Calculated properties

Formula; Space group; System; observed; Theory; Remark; Result
ThMo6Se6S2; R-3; -; -; DD-RSH-CAM with spin-orbit coupling; -; calculated Eg 1.1 eV
Mg2IrCu3; P63/mmc; -; -; DFT-r2SCAN; -; volume 14 A^3/atom
TiTa2N5; Cmcm; -; -; DFT-r2SCAN; -; E_f -1.1 eV/atom
Sc5Nb6N12; R-3m; -; -; DFT-r2SCAN; the magnetic order is undecided; total magnetic moment per atom 0.0 Bohr magnetons per atom
NiCuSb2; P-3m1; (10-10) slab, slab: large; -; DFT-r2SCAN; -; F adsorption energy (r2SCAN) 0.05 eV
La2OTe2; Ibam; -; -; DFT-PBEsol; -; total magnetic moment per atom 0.0 Bohr magnetons per atom
ZrAgZn; P63/mmc; -; -; DFT-r2SCAN; -; E_f -0.2 eV/atom
ordered In0.2Al0.8N; I-4; -; In0.2Al0.8N (alloy, P63mc): band gap 4.44 eV (film, in the basal plane, 300 K, spectroscopic ellipsometry); DFT-r2SCAN; -; calculated Eg 3.4 eV